Relaxed structures from a DFT study of interstitial Ag in BeO (P63mc)

They can include metastable forms and reference structures, such as a clean host or a free molecule. Learned potentials proposed many of the starting structures, and made any amorphous part.

A periodic cell (AgBe52O52, charge -3), relaxed in DD-RSH-CAM with forces of up to 0.11 eV/Å left:
105
Lattice="6.7271 6.991 0 -2.6908 9.3213 0 4.0363 2.3303 8.741" pbc="T T T"
Be 0.021 1.569 0.036
Be 1.332 3.881 0.012
O -1.367 5.525 0.024
Be 2.699 6.259 0.025
Be 5.413 6.262 0.009
Be -1.328 8.548 0.034
Be 1.366 8.589 0.039
Be 0.001 6.265 0.117
Be 4.035 8.591 0.089
Be 0 10.892 0.051
Be 2.7 10.902 0.091
Be 5.333 10.884 0.051
Be 1.311 13.238 0.067
Be 4.011 13.255 0.158
O 1.358 3.881 1.63
O 4.006 3.883 1.644
O 2.727 6.239 1.648
O 5.456 6.282 1.593
O 0.075 6.309 1.714
O 4.06 8.527 1.738
O -1.332 8.574 1.667
O 1.375 8.595 1.675
O 6.755 8.56 1.693
O 0.005 10.898 1.691
O 2.669 10.934 1.748
O 5.418 10.868 1.785
O 3.97 13.282 1.794
Be 1.367 5.438 2.124
Be 4.135 5.449 2.129
Be 2.695 3.138 2.208
Be 0.019 7.83 2.2
Be 2.723 7.779 2.227
Be 5.414 7.782 2.208
Be -1.33 10.125 2.217
Be 1.364 10.143 2.238
Be 4.051 10.129 2.21
Be 6.741 10.117 2.223
Be 5.398 12.466 2.171
Be 2.667 12.476 2.325
Be 4.04 14.8 2.26
O 1.235 5.342 3.639
O 4.49 5.319 3.559
O 2.696 3.132 3.834
O 2.702 7.84 3.829
O 5.451 7.781 3.836
O -0.034 7.866 3.785
O 8.101 7.825 3.866
O 1.351 10.14 3.871
O 4.065 10.13 3.851
O 6.739 10.103 3.875
O 2.76 12.386 3.912
O 5.405 12.475 3.868
O 4.155 14.807 3.892
Be 1.361 3.904 4.344
Be 5.453 6.211 4.329
Be 2.214 6.362 4.448
Be 1.3 8.567 4.371
Be 4.111 8.589 4.364
Be 6.753 8.587 4.404
Be 0.032 10.936 4.402
Be 2.722 10.896 4.404
Be 5.403 10.941 4.382
Be 4.045 13.212 4.401
Be 6.795 13.281 4.351
Be 5.402 15.604 4.407
Be 3.882 4.174 4.457
O 3.065 5.322 5.189
O 4.372 8.76 5.92
Be 7.805 14.027 5.945
O 5.389 6.234 6.017
O 0.996 8.654 5.983
O 8.091 10.875 6.037
O 6.794 8.636 6.06
O 9.421 8.595 6.062
O 2.726 10.811 6.069
O 5.436 11.012 6.062
O 3.975 13.224 6.077
O 6.381 13.534 6.136
O 5.22 15.698 6.077
O 4.132 3.721 6.185
Be 1.922 5.381 6.181
Be 4.064 5.345 6.468
Be 2.728 3.114 6.616
Be 5.472 7.832 6.55
Be 8.065 7.877 6.593
Be 1.329 10.099 6.582
Be 4.125 10.15 6.566
Be 6.758 10.202 6.59
Be 2.728 12.364 6.618
Be 5.338 12.531 6.628
Be 3.972 14.785 6.572
Ag 2.991 7.417 6.674
Be 6.416 14.984 6.74
O 6.724 5.453 8.225
O 5.396 7.794 8.233
O 8.079 7.815 8.242
O 4.067 10.123 8.239
O 6.73 10.134 8.244
O 8.085 17.107 8.229
O 4.083 5.407 8.297
O 9.416 10.127 8.254
O 2.725 12.41 8.28
O 5.367 12.465 8.28
O 6.688 14.844 8.315
O 8.02 12.425 8.552

A periodic cell (AgBe52O52, charge -4, net moment 1 μB), relaxed in r2SCAN with forces of up to 0.19 eV/Å left:
105
Lattice="6.7271 6.991 0 -2.6908 9.3213 0 4.0363 2.3303 8.741" pbc="T T T"
O -1.361 5.47 0
Be 2.7 6.249 0.035
Be 5.422 6.252 0.017
Be -1.326 8.538 0.029
Be 1.368 8.581 0.031
Be 0.043 1.56 0.071
Be 1.361 3.883 0.057
Be -0.003 6.227 0.102
Be 4.054 8.577 0.072
Be 0.01 10.89 0.054
Be 2.721 10.891 0.064
Be 1.323 13.229 0.072
Be 4.03 13.219 0.138
O 4.018 3.877 1.649
O 5.451 6.28 1.6
O 1.386 3.898 1.674
O 2.728 6.235 1.659
O 0.065 6.305 1.702
O 4.078 8.547 1.707
O -1.341 8.576 1.654
O 1.375 8.593 1.66
O 6.768 8.553 1.721
O 0.013 10.895 1.696
O 2.689 10.918 1.72
O 3.974 13.277 1.775
O 5.422 10.873 1.868
Be 4.127 5.448 2.145
Be 2.704 3.141 2.239
Be 1.354 5.449 2.164
Be 0.008 7.83 2.18
Be 2.739 7.791 2.204
Be 5.423 7.788 2.209
Be -1.324 10.123 2.234
Be 4.083 10.15 2.212
Be 6.736 10.136 2.236
Be 5.392 12.433 2.165
Be 1.377 10.132 2.253
Be 2.677 12.466 2.317
Be 4.037 14.795 2.26
O 4.473 5.321 3.575
O 1.182 5.371 3.682
O -0.089 7.904 3.743
O 2.758 7.849 3.779
O 5.457 7.786 3.834
O 2.695 3.136 3.854
O 8.099 7.836 3.878
O 1.355 10.129 3.875
O 4.053 10.136 3.86
O 6.753 10.112 3.913
O 2.747 12.382 3.904
O 5.375 12.495 3.871
O 4.136 14.814 3.891
Be 5.433 6.219 4.342
Be 4.119 8.599 4.339
Be 1.37 3.95 4.414
Be 1.294 8.427 4.415
Be 6.757 8.602 4.419
Be 0.045 10.933 4.416
Be 2.708 10.885 4.402
Be 5.404 10.953 4.359
Be 4.027 13.219 4.398
Be 6.747 13.344 4.35
Be 5.382 15.618 4.409
Be 3.862 4.18 4.489
Be 2.182 6.398 4.479
O 3.006 5.335 5.181
O 4.403 8.789 5.901
Be 7.786 14.012 5.911
O 5.376 6.237 6.017
O 0.96 8.684 6.025
O 6.344 13.542 6.046
O 6.792 8.629 6.075
O 9.417 8.609 6.074
O 2.723 10.809 6.074
O 8.079 10.865 6.084
O 5.433 11.025 6.063
O 3.959 13.227 6.079
O 5.202 15.703 6.081
O 4.135 3.724 6.163
Be 1.98 5.393 6.44
Be 3.984 5.362 6.472
Be 2.725 3.152 6.627
Ag 2.99 7.495 6.559
Be 5.464 7.814 6.559
Be 8.07 7.883 6.598
Be 1.321 10.109 6.59
Be 4.128 10.162 6.563
Be 6.751 10.198 6.593
Be 2.719 12.368 6.616
Be 5.337 12.532 6.606
Be 3.952 14.783 6.578
Be 6.411 14.985 6.731
O 6.745 5.449 8.235
O 5.408 7.784 8.239
O 4.068 10.11 8.231
O 8.091 17.098 8.237
O 8.089 7.807 8.251
O 6.732 10.119 8.252
O 9.436 10.118 8.27
O 2.737 12.4 8.28
O 5.377 12.463 8.264
Be 9.432 13.159 8.334
O 6.691 14.818 8.303
O 4.167 5.377 8.395
O 8.024 12.398 8.433

A periodic cell (AgBe52O52, charge +1), relaxed in DD-RSH-CAM with forces of up to 0.17 eV/Å left:
105
Lattice="6.7271 6.991 0 -2.6908 9.3213 0 4.0363 2.3303 8.741" pbc="T T T"
Be -0.007 6.223 0.035
Be 2.69 6.236 0.026
Be 1.348 8.537 0.001
Be 0.033 10.85 0.01
Be 2.693 10.854 0.005
Be 5.366 10.864 0.037
Be 1.378 13.174 0.023
O 2.675 6.234 1.631
O -1.314 8.545 1.602
O 6.767 8.527 1.63
O 4.018 8.562 1.626
O 1.361 13.157 1.627
O 4.04 13.156 1.621
O 1.354 3.877 1.667
O -0.023 6.216 1.675
O 5.415 6.217 1.706
O 1.355 8.533 1.657
O 0.029 10.847 1.655
O 2.693 10.86 1.663
O 5.378 10.865 1.68
Be 5.345 7.85 2.045
Be -1.278 10.103 2.039
Be 4.104 14.662 2.033
Be 3.936 5.362 2.148
Be 2.687 3.084 2.184
Be 1.328 5.432 2.187
Be 0.033 7.752 2.187
Be 2.694 7.754 2.18
Be 1.367 10.075 2.194
Be 4.029 10.107 2.196
Be 6.74 10.113 2.182
Be 2.681 12.406 2.181
Be 5.383 12.409 2.197
Be 6.663 6.935 3.49
O 3.573 5.142 3.641
O 5.516 7.976 3.696
O 4.303 14.742 3.684
O 2.612 2.966 3.846
O 1.234 5.428 3.845
O 2.74 7.737 3.836
O 7.985 7.678 3.824
O 4.023 10.1 3.849
O 2.671 12.435 3.838
O 5.348 12.423 3.848
O 0.09 7.747 3.854
O 1.346 10.068 3.851
O 6.73 10.159 3.852
Be 3.919 3.779 4.348
Be 2.576 6.147 4.346
Be 1.336 3.893 4.38
Be 1.41 8.519 4.389
Be 4.04 8.565 4.375
Be 0.014 10.821 4.396
Be 2.686 10.871 4.383
Be 5.361 10.897 4.38
Be 4.035 13.175 4.376
Be 6.7 13.176 4.388
Be 6.719 8.74 4.469
Be 5.563 15.412 4.467
Ag 5.071 6.012 4.618
O 4.012 3.864 6.042
O 2.686 6.188 6.037
O 1.373 8.526 6.034
O 4.067 8.523 6.021
O 9.41 8.505 6.025
O 2.69 10.867 6.027
O 5.378 10.874 6.024
O 8.073 10.866 6.035
O 4.029 13.222 6.023
O 6.721 13.196 6.033
O 6.728 8.555 6.052
O 5.402 15.507 6.052
Be 2.68 3.085 6.567
O 5.412 6.224 6.577
Be 2.714 7.738 6.563
Be 8.076 7.751 6.588
Be 1.354 10.077 6.563
Be 4.043 10.089 6.556
Be 6.726 10.12 6.585
Be 2.681 12.428 6.55
Be 5.381 12.423 6.563
Be 8.07 12.42 6.571
Be 6.761 14.73 6.587
Be 4.003 5.412 6.711
Be 5.389 7.792 6.703
Be 4.066 14.736 6.698
O 2.71 7.75 8.212
O 8.075 7.752 8.227
O 4.04 10.093 8.199
O 6.73 10.108 8.208
O 9.413 10.07 8.223
O 2.701 12.425 8.2
O 5.389 12.41 8.207
O 8.069 12.421 8.216
O 6.753 14.733 8.209
O 8.078 17.073 8.216
O 3.983 5.396 8.311
O 6.794 5.388 8.305
O 5.381 7.83 8.312
Be 4.039 3.86 8.736
Be 5.393 6.211 8.726
Be 9.419 8.524 8.737
Be 2.711 10.869 8.693
Be 8.06 10.879 8.722
Be 8.088 15.497 8.716

A periodic cell (AgBe52O52, charge +2, net moment 1 μB), relaxed in r2SCAN with forces of up to 0.27 eV/Å left:
105
Lattice="6.7271 6.991 0 -2.6908 9.3213 0 4.0363 2.3303 8.741" pbc="T T T"
Be 0.006 1.553 0.007
Be 1.348 3.881 0.001
Be -0.023 6.208 0.006
Be 1.335 8.533 0.006
Be 4.043 8.514 0.002
Be -1.317 8.551 0.038
Be 2.703 10.818 0.037
Be -0.002 10.869 0.014
Be 5.374 10.854 0.002
Be 4.037 13.18 0.039
Be 5.465 6.218 0.144
Be 2.624 6.228 0.194
Be 1.373 13.104 0.154
O 1.35 3.89 1.636
O -0.014 6.198 1.646
O 4.03 8.524 1.639
O 5.368 10.87 1.636
O 5.427 6.223 1.743
O -1.339 8.536 1.68
O 1.346 8.529 1.651
O 6.731 8.541 1.657
O 2.695 10.845 1.665
O -0.009 10.865 1.67
O 4.022 13.188 1.664
O 2.656 6.214 1.753
O 1.352 13.135 1.76
Be 6.721 10.117 2.147
Be 2.671 3.108 2.193
Be 1.313 5.421 2.223
Be 4.047 5.414 2.223
Be 0.005 7.742 2.158
Be 2.699 7.768 2.199
Be 5.372 7.769 2.188
Be -1.351 10.092 2.17
Be 1.35 10.085 2.158
Be 4.042 10.078 2.182
Be 2.7 12.386 2.236
Be 5.367 12.414 2.185
Be 4.034 14.727 2.201
O 2.67 3.135 3.832
O 0.004 7.756 3.82
O 2.69 7.752 3.839
O 5.331 7.752 3.795
O 1.341 10.074 3.822
O 4.028 10.089 3.836
O 6.714 10.14 3.769
O 5.367 12.438 3.835
O 3.997 14.725 3.836
O 1.325 5.428 3.858
O 4.023 5.426 3.866
O 8.075 7.752 3.896
O 2.685 12.405 3.873
Be 1.388 8.5 4.233
Be 6.626 8.599 4.243
Be 0.03 10.96 4.223
Be 5.311 15.445 4.222
Be 5.359 10.892 4.347
Be 1.316 3.882 4.359
Be 4.037 3.888 4.381
Be 2.677 6.19 4.377
Be 5.352 6.219 4.356
Be 4.013 8.549 4.36
Be 2.704 10.868 4.377
Be 4.019 13.18 4.385
Be 6.715 13.173 4.375
Be 6.636 16.349 5.645
O 6.286 8.787 5.763
O 0.172 10.86 5.929
O 5.462 15.377 5.928
O 4.029 3.893 6.036
O 2.662 6.209 6.032
O 5.379 6.246 6.021
O 1.228 8.583 6.015
O 3.889 8.557 6.021
O 8.056 10.822 6.02
O 2.721 10.899 6.037
O 5.313 10.953 6.016
O 6.731 13.137 6.036
O 4.015 13.227 6.039
Be 5.206 7.8 6.502
Be 6.617 10.207 6.505
Be 2.709 3.127 6.562
Be 4.025 5.441 6.562
Be 2.648 7.735 6.575
Be 4.026 10.116 6.566
Be 5.339 12.439 6.579
Be 8.077 12.376 6.566
Be 2.693 12.453 6.573
Be 3.999 14.738 6.566
Be 1.501 10.187 6.673
Be 6.713 14.554 6.669
Ag 7.635 8 6.889
O 4.041 5.434 8.205
O 6.752 5.448 8.212
O 2.668 7.755 8.201
O 5.393 7.776 8.196
O 6.724 10.049 8.203
O 9.425 10.05 8.207
O 4.036 10.088 8.218
O 2.695 12.426 8.223
O 5.377 12.414 8.228
O 8.074 12.387 8.206
O 6.73 14.711 8.243
O 8.101 17.083 8.247
O 8.178 7.687 8.707

A periodic cell (AgBe52O52, net moment 1 μB), relaxed in r2SCAN:
105
Lattice="6.7271 6.991 0 -2.6908 9.3213 0 4.0363 2.3303 8.741" pbc="T T T"
Be 4.125 6.944 1.272
O 1.379 3.902 1.648
O 0.014 6.212 1.637
O -1.358 8.527 1.643
O 0.008 10.853 1.645
O 2.702 10.86 1.643
O 5.389 10.853 1.641
O 4.043 13.209 1.635
O 4.042 3.859 1.657
O 2.751 6.251 1.691
O 4.045 8.482 1.688
O 1.345 8.552 1.651
O 6.754 8.554 1.658
O 5.294 6.267 2.14
Be 2.695 3.076 2.177
Be 1.338 5.435 2.179
Be -0.014 7.758 2.169
Be -1.325 10.081 2.173
Be 1.347 10.107 2.184
Be 4.049 10.113 2.179
Be 6.755 10.117 2.167
Be 2.715 12.413 2.164
Be 5.391 12.424 2.165
Be 4.043 14.743 2.232
Be 2.58 7.835 2.3
Be 4.033 5.265 2.39
Be 5.532 7.861 2.392
O 2.701 3.084 3.822
O 1.357 5.447 3.812
O 0.014 7.753 3.802
O 8.079 7.753 3.822
O 1.36 10.085 3.823
O 4.051 10.092 3.809
O 6.747 10.112 3.804
O 2.712 12.42 3.803
O 5.396 12.418 3.81
O 3.995 5.382 3.949
O 2.702 7.765 3.869
O 4.067 14.724 3.868
O 5.409 7.834 3.951
Be 1.357 3.89 4.335
Be 2.714 10.875 4.338
Be 5.397 10.877 4.347
Be 4.058 3.833 4.396
Be 2.68 6.197 4.422
Be 5.401 6.205 4.386
Be 1.335 8.531 4.369
Be 4.042 8.57 4.42
Be 6.768 8.581 4.396
Be 0.011 10.857 4.362
Be 4.057 13.184 4.375
Be 6.731 13.198 4.354
Be 5.399 15.507 4.353
O 8.068 10.895 5.947
O 4.104 3.87 5.981
O 2.704 6.197 6.039
O 5.41 6.217 6.027
O 1.352 8.493 5.969
O 4.03 8.55 6.037
O 6.733 8.576 5.988
O 2.741 10.876 5.953
O 5.393 10.877 5.982
O 4.057 13.183 6.009
O 6.734 13.194 5.995
O 5.405 15.483 5.954
O 6.751 17.85 5.995
Be 2.72 3.166 6.477
Be 8.042 7.709 6.479
Be 5.39 7.771 6.544
Be 1.438 10.043 6.479
Be 6.742 10.117 6.493
Be 2.717 12.404 6.536
Be 5.395 12.421 6.54
Be 8.075 12.433 6.542
Be 6.734 14.745 6.53
Be 4.071 5.423 6.563
Be 2.7 7.747 6.569
Be 4.063 10.103 6.555
Be 4.057 14.735 6.551
O 7.715 7.495 7.985
O 1.767 9.848 8.009
O 9.464 10.548 7.984
O 6.736 10.128 8.139
O 6.705 5.335 8.204
O 4.117 5.488 8.211
O 2.734 7.682 8.207
O 5.34 7.785 8.198
O 4.142 10.104 8.205
O 2.702 12.387 8.187
O 5.395 12.423 8.197
O 8.035 12.488 8.198
O 6.731 14.758 8.184
Be 6.715 8.52 8.564
Ag 9.527 8.487 8.625
Be 8.097 10.931 8.577
Be 4.071 3.931 8.693
Be 5.423 6.228 8.72
Be 4.037 8.538 8.716
Be 2.768 10.832 8.704
Be 5.424 10.882 8.715
Be 4.03 13.157 8.723
Be 6.719 13.223 8.721
Be 9.454 13.173 8.719
Be 5.341 15.478 8.694
Be 8.136 15.476 8.7

A periodic cell (AgBe52O52, charge -2, net moment 1 μB), relaxed in r2SCAN:
105
Lattice="6.7271 6.991 0 -2.6908 9.3213 0 4.0363 2.3303 8.741" pbc="T T T"
Be -0.028 6.238 0.04
Be 2.671 6.238 0.017
Be 1.333 8.547 0.025
Be 4.041 8.554 0.035
Be 2.67 10.868 0.026
Be 5.344 10.891 0.045
Be 1.338 13.169 0.016
Be 4.023 13.2 0.039
Be -0.028 10.846 0.054
O 5.23 6.126 1.484
O -1.263 8.512 1.517
O 6.74 8.683 1.516
O 2.635 6.246 1.622
O 4.035 8.55 1.643
O 1.313 13.132 1.621
O 3.998 13.104 1.605
O 1.343 3.917 1.651
O -0.039 6.22 1.675
O 1.35 8.538 1.661
O -0.045 10.83 1.68
O 2.654 10.843 1.659
O 5.358 10.884 1.676
Be 3.943 5.374 2.116
Be 5.555 7.681 2.137
Be -1.57 9.984 2.125
Be 2.65 3.058 2.179
Be 1.316 5.46 2.185
Be -0.01 7.768 2.186
Be 2.722 7.775 2.178
Be 1.304 10.087 2.196
Be 4.024 10.085 2.201
Be 6.723 10.145 2.163
Be 2.686 12.43 2.164
Be 5.317 12.456 2.202
Be 4.008 15.151 2.297
O 3.563 5.165 3.648
Be 6.62 7.232 3.635
O 4.507 14.47 3.701
O 1.256 5.493 3.845
O 2.745 7.781 3.837
O 5.482 8.325 3.789
O 2.654 12.435 3.834
O 2.623 3.004 3.852
O 0.116 7.787 3.86
O 1.332 10.093 3.859
O 3.974 10.172 3.855
O 6.798 10.25 3.853
O 5.392 12.342 3.858
O 8.045 7.79 3.982
Be 3.941 3.812 4.334
Be 2.621 6.21 4.344
Be 4.073 13.148 4.346
Be 1.376 3.963 4.367
Be 1.405 8.546 4.378
Be 4.062 8.612 4.375
Be -0.016 10.843 4.402
Be 2.66 10.905 4.368
Be 5.374 10.879 4.369
Be 6.684 13.206 4.367
Ag 5.226 6.001 4.453
Be 5.485 15.409 4.46
Be 6.737 8.874 4.557
O 4.011 3.893 6.022
O 2.672 6.225 6.028
O 1.362 8.543 6.03
O 9.416 8.539 6.05
O 4.038 8.558 6.039
O 2.679 10.884 6.022
O 5.381 10.88 6.037
O 8.075 10.906 6.035
O 4.027 13.203 6.034
O 6.706 13.207 6.037
O 6.727 8.619 6.114
O 5.406 15.509 6.079
O 5.379 6.231 6.542
Be 2.677 12.444 6.543
Be 2.679 3.112 6.561
Be 3.999 5.456 6.646
Be 2.701 7.772 6.569
Be 8.057 7.755 6.565
Be 1.346 10.092 6.562
Be 4.034 10.106 6.556
Be 6.73 10.158 6.623
Be 5.36 12.435 6.573
Be 8.062 12.449 6.572
Be 4.04 14.747 6.649
Be 6.746 14.749 6.589
Be 5.372 7.797 6.652
O 8.015 7.733 8.175
O 2.69 7.773 8.209
O 4.041 10.103 8.18
O 6.727 10.132 8.231
O 9.395 10.093 8.181
O 2.669 12.436 8.172
O 5.364 12.417 8.221
O 8.05 12.44 8.217
O 6.724 14.741 8.205
O 8.061 17.076 8.176
O 3.947 5.444 8.252
O 6.751 5.381 8.291
O 5.356 7.844 8.291
Be 4.011 3.909 8.7
Be 5.364 6.225 8.701
Be 9.371 8.504 8.681
Be 2.686 10.864 8.691

A periodic cell (AgBe52O52, charge -2, net moment 1 μB), relaxed in r2SCAN:
105
Lattice="6.7271 6.991 0 -2.6908 9.3213 0 4.0363 2.3303 8.741" pbc="T T T"
Be 0.014 1.555 0.003
Be 1.323 3.887 0.002
Be 2.697 6.224 0.001
Be 5.389 6.226 0.005
Be 4.05 8.545 0.008
Be 1.352 8.563 0.004
Be -0.006 10.882 0.025
Be 2.688 10.888 0.03
Be 0.022 6.24 0.096
Be 5.386 10.876 0.094
Be 1.294 13.233 0.081
Be 4.02 13.227 0.106
O 1.347 3.873 1.634
O 2.717 6.219 1.62
O 5.388 6.235 1.631
O -1.366 8.569 1.611
O 1.363 8.574 1.625
O 4.08 8.564 1.613
O 6.755 8.55 1.645
O 4.01 3.887 1.684
O 0.078 6.271 1.709
O 5.408 10.835 1.737
O 0.008 10.882 1.664
O 2.705 10.894 1.664
O 3.984 13.256 1.753
Be -0.012 7.819 2.14
Be 2.743 7.783 2.133
Be 2.684 3.114 2.219
Be 1.384 5.432 2.171
Be 4.046 5.453 2.23
Be 5.409 7.773 2.17
Be -1.334 10.105 2.192
Be 1.367 10.106 2.21
Be 4.054 10.113 2.204
Be 6.743 10.094 2.221
Be 2.68 12.445 2.243
Be 5.407 12.459 2.18
Be 4.022 14.79 2.221
O 1.339 5.343 3.732
O -0.128 7.87 3.696
O 2.837 7.856 3.679
O 4.138 5.393 3.786
O 5.454 7.765 3.784
O 8.086 7.798 3.84
O 1.365 10.111 3.825
O 4.069 10.165 3.809
O 5.418 12.479 3.845
O 2.704 3.105 3.853
O 6.741 10.095 3.858
O 2.709 12.414 3.865
O 4.034 14.785 3.853
Be 5.348 6.214 4.348
Be 1.335 8.379 4.311
Be 4.136 8.601 4.298
Be 6.909 13.352 4.287
Be 1.365 3.89 4.384
Be 4.054 3.918 4.382
Be 6.751 8.559 4.38
Be 0.034 10.873 4.384
Be 2.7 10.856 4.368
Be 5.415 10.946 4.369
Be 4.064 13.219 4.364
Be 5.345 15.574 4.366
Be 2.349 6.436 4.508
Be 1.144 7.235 5.81
O 4.493 8.805 5.834
O 2.733 5.647 5.881
O 4.123 3.773 6.04
O 5.34 6.223 6.019
O 6.817 8.556 6.032
O 9.405 8.625 6.035
O 0.801 8.754 5.967
O 2.712 10.825 6.027
O 8.015 10.818 6.049
O 5.43 11 6.037
O 4.025 13.216 6.039
O 5.189 15.577 6.052
O 6.66 13.305 6.159
Be 2.702 3.13 6.545
Be 4.061 5.336 6.535
Be 5.475 7.798 6.526
Be 4.117 10.147 6.529
Ag 2.929 7.779 6.631
Be 8.089 7.814 6.56
Be 1.298 10.113 6.557
Be 6.711 10.099 6.555
Be 8.143 12.316 6.639
Be 2.723 12.372 6.555
Be 5.371 12.485 6.587
Be 3.938 14.764 6.562
Be 6.423 14.939 6.755
O 4.034 5.429 8.223
O 6.702 5.441 8.226
O 5.39 7.777 8.209
O 8.08 7.775 8.219
O 4.055 10.109 8.211
O 6.726 10.105 8.213
O 9.429 10.11 8.207
O 2.707 12.421 8.213
O 5.372 12.451 8.241
O 8.068 17.091 8.219
O 8.073 12.421 8.261
O 6.663 14.801 8.315
O 2.688 7.79 8.728
Be 2.688 10.871 8.727
